L12 Fe3Ge by PBE -> density of states within about 0.2 eV of the Fermi energy 0.708 states/eV per atom, mean magnitude of the group velocity on the Fermi surface 2.489 10⁵ m/s, spin polarisation near the Fermi level -61.66 %, largest atomic spin magnetic moment 2.139 μB [measured: ordered moment 2.2 μB (for Fe, magnetization and Mossbauer spectroscopy)]
monoclinic CrMoSi2 (space group #4) by r2SCAN -> density of states within about 0.2 eV of the Fermi energy 0.818 states/eV per atom
BiNa, (110)-oriented slab, about 7 Å thick ({100} on the underlying cubic axes), with Li for the outermost Na by WC (remark: doubtful) -> density of states within about 0.2 eV of the Fermi energy 0.927 states/eV per atom
ScGe (space group Cmcm), (010) surface, 5.1 Å film by PBE -> density of states within about 0.2 eV of the Fermi energy 0.804 states/eV per atom
tetragonal Ru3Ta2Ti (space group #123), (1 0 1) surface plane, 8.7 Å film by PBEsol -> density of states within about 0.2 eV of the Fermi energy 0.766 states/eV per atom
hexagonal In2Ca (space group #194) by r2SCAN -> density of states within about 0.2 eV of the Fermi energy 0.128 states/eV per atom
cubic Re2MoTi (space group #225), (1 1 0) surface plane, 11.0 Å film by r2SCAN+SOC -> density of states within about 0.2 eV of the Fermi energy 0.792 states/eV per atom
orthorhombic NiSi (space group #59), (1 0 0) surface plane, 10.4 Å film by PBE -> density of states within about 0.2 eV of the Fermi energy 0.355 states/eV per atom
FeCoNi (space group Imm2), (010) surface, 8.8 Å film by PBEsol -> density of states within about 0.2 eV of the Fermi energy 1.178 states/eV per atom, spin polarisation near the Fermi level -69.14 %, largest atomic spin magnetic moment 2.834 μB
Fe2CoPd (space group P4/mmm), (110) surface, 7.8 Å film by PBE -> density of states within about 0.2 eV of the Fermi energy 0.931 states/eV per atom, largest atomic spin magnetic moment 2.993 μB
fcc Sn by PBEsol -> density of states within about 0.2 eV of the Fermi energy 0.532 states/eV per atom, mean magnitude of the group velocity on the Fermi surface 14.88 10⁵ m/s
hexagonal WP (space group #187), (11-20) surface plane, 6.4 Å film by PBE -> density of states within about 0.2 eV of the Fermi energy 0.582 states/eV per atom
monoclinic ZrHfN2 (space group #12), (0 1 0) surface plane, 6.4 Å film by PBE -> density of states within about 0.2 eV of the Fermi energy 0.618 states/eV per atom
beta-Ni2ThP2, (1 0 0) surface plane, 4.1 Å film by r2SCAN -> density of states within about 0.2 eV of the Fermi energy 0.449 states/eV per atom
tetragonal Ru2YSi2 (space group #139) by PBEsol -> density of states within about 0.2 eV of the Fermi energy 0.506 states/eV per atom
orthorhombic RuWO4 (space group #65), (1 0 0) surface plane, 13.5 Å film by PBEsol -> density of states within about 0.2 eV of the Fermi energy 0.570 states/eV per atom
1T-TiSe2, 2D slab, 3 layers by PBE -> density of states within about 0.2 eV of the Fermi energy 0.286 states/eV per atom
PdNiSi2 (space group Pmmn), (010) surface, 4.9 Å film by PBEsol -> density of states within about 0.2 eV of the Fermi energy 0.460 states/eV per atom
C49 HfSi2, (1 0 0) surface plane, 5.5 Å film by r2SCAN -> density of states within about 0.2 eV of the Fermi energy 0.651 states/eV per atom
CoRu, (001) film, about 12 Å thick, with Al for the outermost Ru by PBEsol -> density of states within about 0.2 eV of the Fermi energy 1.340 states/eV per atom, spin polarisation near the Fermi level -15.01 %, largest atomic spin magnetic moment 1.161 μB
hexagonal CuCo (space group #187), (11-20) surface plane, 4.9 Å film by PBEsol -> density of states within about 0.2 eV of the Fermi energy 1.153 states/eV per atom, largest atomic spin magnetic moment 1.892 μB
ZrNi, (010) film, about 15 Å thick, with Hf for the outermost Zr by PBE -> density of states within about 0.2 eV of the Fermi energy 0.829 states/eV per atom
alpha-Fe2O3 by LDA -> density of states within about 0.2 eV of the Fermi energy 1.321 states/eV per atom, spin polarisation near the Fermi level -29.67 %, largest atomic spin magnetic moment 3.060 μB [measured: ordered moment 4.9 μB (hematite, for Fe, bulk)]
rock-salt SiC, (0 0 1) surface plane, 8.1 Å film by LDA -> density of states within about 0.2 eV of the Fermi energy 0.282 states/eV per atom
monoclinic AlGaNi4Re2 (space group #12), (1 0 0) surface plane, 7.1 Å film by r2SCAN -> density of states within about 0.2 eV of the Fermi energy 1.228 states/eV per atom
WC-type MoP, (11-20) surface plane, 11.3 Å film by PBE -> density of states within about 0.2 eV of the Fermi energy 0.719 states/eV per atom
trigonal PdCo2 (space group #164), (11-20) surface plane, 3.9 Å film by r2SCAN -> density of states within about 0.2 eV of the Fermi energy 0.946 states/eV per atom, spin polarisation near the Fermi level -71.60 %, largest atomic spin magnetic moment 2.122 μB
orthorhombic Co2W2BAs (space group #31), (1 0 0) surface plane, 3.4 Å film by PBEsol -> density of states within about 0.2 eV of the Fermi energy 1.140 states/eV per atom
tetragonal CuZrHf (space group #107), (1 0 0) surface plane, 7.9 Å film by PBE -> density of states within about 0.2 eV of the Fermi energy 0.978 states/eV per atom
hcp Ag (space group P63/mmc), (11-20) surface, 8.8 Å film by SCC-DFTB (tight binding) -> density of states within about 0.2 eV of the Fermi energy 0.263 states/eV per atom
Ba2CuO3 (space group Immm), (001) surface, 19.4 Å film by PBEsol+U (remark: doubtful) -> density of states within about 0.2 eV of the Fermi energy 0.118 states/eV per atom
In2AsBi (space group P4mm), sheet, 3 layers by LDA -> density of states within about 0.2 eV of the Fermi energy 0.309 states/eV per atom